HfRuC (P-62m) | WC | electronic DOS in a window of about ±0.2 eV centered on the Fermi energy: 0.513 states/eV per atom
hexagonal TaRu3 (P6_3/mmc) | MACE-MPA-0 (machine-learned potential) (remark: without LO-TO splitting) | top zone-centre optical mode: 196 cm⁻¹
hexagonal WNb2C2Si (P6_3/mmc) | PBEsol | stiffness matrix element C33: 349.5 GPa | stiffness matrix element C44: 178.4 GPa | Poisson's ratio (Voigt–Reuss–Hill average): 0.303 | polycrystalline longitudinal sound velocity: 6.631 km/s | speed of sound (shear waves, polycrystal): 3.528 km/s | θ_D from elastic constants: 506.1 K
monoclinic ordered In0.5Al0.25Ga0.25P0.25As0.75 (Cm) | SevenNet-0+D3(BJ) (machine-learned potential) | V/N: 24.7 Å³/atom
monoclinic ordered RhBiSe0.5S0.5 (P2_1) | r²SCAN+SOC | formation energy per atom: -0.45 eV/atom
cubic WMoNiAl (F-43m) | r2SCAN | mass density: 10.71 g/cm³ | average nearest-neighbor distance: 2.640 angstrom | unit-cell parameter a: 6.097 angstrom | mean bond length between the W site and its 8 nearest neighbours: 2.640 angstrom
YInN2 (P3m1) | AM05 | V/N: 16.6 Å³/atom
trigonal Zn2OCl2 (P-3m1) | PBEsol+D3 | hole effective mass m_h* harmonically averaged over directions: 0.965 m_0 | Hill-averaged shear modulus G_H: 16.91 GPa | Hill-averaged Young's modulus: 45.48 GPa | stiffness matrix element C11: 115.2 GPa | stiffness matrix element C12: 72.86 GPa
cubic CmPd2 (Fd-3m) | PBEsol (remark: not the ground state) | electronic DOS in a window of about ±0.2 eV centered on the Fermi energy: 0.421 states/eV per atom | Hill-averaged shear modulus G_H: 48.57 GPa | Hill-averaged Young's modulus: 130.3 GPa | stiffness matrix element C11: 179.4 GPa | stiffness matrix element C12: 116.3 GPa | stiffness matrix element C44: 64.90 GPa
NiAs-type BaO (P63/mmc) | PBEsol | lowest Γ-point phonon frequency excluding acoustic modes (imaginary reported as negative): 81.00 cm⁻¹ | lattice thermal conductivity at room temperature, averaged over x, y and z: 4.125 W/(m K) | lattice contribution to the thermal conductivity normal to the c axis at room temperature: 3.828 W/(m K) | κ_L,c(300 K): 4.719 W/(m K) | lattice thermal conductivity (κ_xx + κ_yy + κ_zz)/3 at room temperature with one isotope per element: 4.134 W/(m K); vs measured: BaO (Fm-3m): thermal conductivity = 3 W/(m K) (ceramic, 298 K), thermal conductivity = 2.3 W/(m K) (300 K)
BaCa2Se2S (Imm2) | PBEsol | average electronic part of the relative permittivity: 5.568 | n_∞ (orientational average): 2.360
rhombohedral BaAuNiGa (R3m) | PBEsol | electronic DOS in a window of about ±0.2 eV centered on the Fermi energy: 0.757 states/eV per atom | average electron speed at the Fermi level: 3.844 10⁵ m/s | Hill-averaged shear modulus G_H: 13.76 GPa | Hill-averaged Young's modulus: 38.41 GPa | stiffness matrix element C11: 114.4 GPa | stiffness matrix element C12: 90.52 GPa
Rb2CdF2Cl2 (I4/mmm), at 3 GPa | PBEsol (remark: without LO-TO splitting) | top zone-centre optical mode: 375 cm⁻¹
TaOsRh2 (P4/mmm) | MACE-MPA-0 (machine-learned potential) (remark: without LO-TO splitting) | top zone-centre optical mode: 196 cm⁻¹
tetragonal RhNi (P4/mmm) | WC | electronic DOS in a window of about ±0.2 eV centered on the Fermi energy: 1.632 states/eV per atom | average electron speed at the Fermi level: 3.175 10⁵ m/s
trigonal ordered Mg0.5Cd0.5Mn2Te3 (P3m1), in the unit cell of MgCdZn4Te6 | HSE06 | largest single-site spin moment (m_max): 4.525 Bohr magnetons
KTaO3 (Pm-3m), +5.4% shear strain between [001] and [110] | PBEsol | strain energy: 11.50 meV atom⁻¹ | shear stress: 5.396 GPa
tetragonal Rh3In (I4/mmm) | RPA@r²SCAN | formation energy per atom: -0.22 eV/atom
Sn2ZrSe5Te (Cm) | rVV10 | incompressibility: 33 GPa
NbIO4F2 (P1) | LDA | hole effective mass m_h* harmonically averaged over directions: 1.460 m_0
tetragonal Bi2VSbO8 (I-4) | PET-OMat-S+D3(BJ) (machine-learned potential) | θ_D from elastic constants: 262.1 K
tetragonal CuZn2AlS4 (I-42m) | LDA | formation energy per atom: -0.92 eV/atom
rhombohedral ordered Sr1.75Ca0.25As (R3m) | PBEsol | incompressibility: 16 GPa
monoclinic ordered Ba2Mg0.5Zn1.5Al (Cm) | r2SCAN | formation energy per atom: -0.20 eV/atom
InGaSe2 (P3m1), at 1 GPa | PET-MAD-S 1.6+D3(BJ) (machine-learned potential) | V/N: 26.0 Å³/atom
triclinic SrAuF5 (P-1) | PBEsol (remark: without LO-TO splitting) | top zone-centre optical mode: 582 cm⁻¹
In2BNSb2 (Cm) | SCAN+rVV10 | electronic DOS in a window of about ±0.2 eV centered on the Fermi energy: 0.178 states/eV per atom
BeAl2SiN4 (I-42m) | HISS | calculated direct gap E_g,dir: 5.454 eV
rhombohedral Na2SrSnBr6 (R3) | PBEsol | incompressibility: 20 GPa
rhombohedral NaAuICl (R3m) | PBEsol | hole effective mass m_h* harmonically averaged over directions: 1.167 m_0 | stiffness matrix element C11: 11.68 GPa | stiffness matrix element C12: 7.82 GPa | stiffness matrix element C13: 13.56 GPa | stiffness matrix element C33: 52.66 GPa
tetragonal Rb3TlCl4 (I4/mmm) | r²SCAN+SOC | hole effective mass m_h* harmonically averaged over directions: 0.690 m_0
In3Al2As3Sb2 (R3m) | PBE0 | calculated bandgap: 0.75 eV